Computed values

* Nb<sub>2</sub>Ni<sub>3</sub>Si Laves phase: DFT (PBE) largest spin moment on one atom 0.050 μB
* Fe-Ni-Zn compound Fe<sub>2</sub>Ni<sub>3</sub>Zn [P4/mmm]: DFT (PBEsol) largest spin moment on one atom 2.606 μB
* Li2V3TeO8 [P63mc]: r2SCAN meta-GGA largest spin moment on one atom 1.630 μB
* CdCrV3O10 [C2/m]: r2SCAN meta-GGA largest spin moment on one atom 2.750 μB
* LiCo2C2O7 [Cc]: PBE+U largest spin moment on one atom 2.930 μB
* iron cobalt boride (FeCoB<sub>2</sub>) [P2<sub>1</sub>/m]: vdW-DF-C09 largest spin moment on one atom 0.825 μB
* cadmium manganese vanadium oxide (Cd<sub>2</sub>MnVO<sub>6</sub>) [Cmcm]: PBE+U largest spin moment on one atom 1.880 μB
* CdCl2-type cobalt(II) chloride: vdW-DF-C09 largest spin moment on one atom 2.464 μB [measured: ordered moment 3 μB (for Co, neutron diffraction)]
* lithium scandium nickel fluoride (LiScNiF<sub>6</sub>) [P321]: PBE+U largest spin moment on one atom 1.850 μB
* CrAsS<sub>4</sub>, two-dimensional (2D) nanosheet: DFT (PBEsol) (remark: not the ground state) largest spin moment on one atom 2.485 μB
* lithium ruthenium manganese oxide (Li<sub>4</sub>RuMnO<sub>6</sub>) [C2]: PBE+U largest spin moment on one atom 3.710 μB
* LiPdVF6 [P-31c]: PBE+U largest spin moment on one atom 1.800 μB
* titanium tantalum oxide (TiTaO<sub>4</sub>) [Cmmm], cell parameters taken from YTaO<sub>4</sub>: HSEsol largest spin moment on one atom 0.915 μB
* Cs6Co2O5 [P42/mnm]: r2SCAN meta-GGA largest spin moment on one atom 2.460 μB
* cesium rubidium manganese oxide (Cs<sub>4</sub>Rb<sub>2</sub>Mn<sub>2</sub>O<sub>7</sub>) [P2<sub>1</sub>/c]: r2SCAN meta-GGA largest spin moment on one atom 2.790 μB
* Ca3CrO4F [I4/mcm]: r2SCAN meta-GGA largest spin moment on one atom 2.690 μB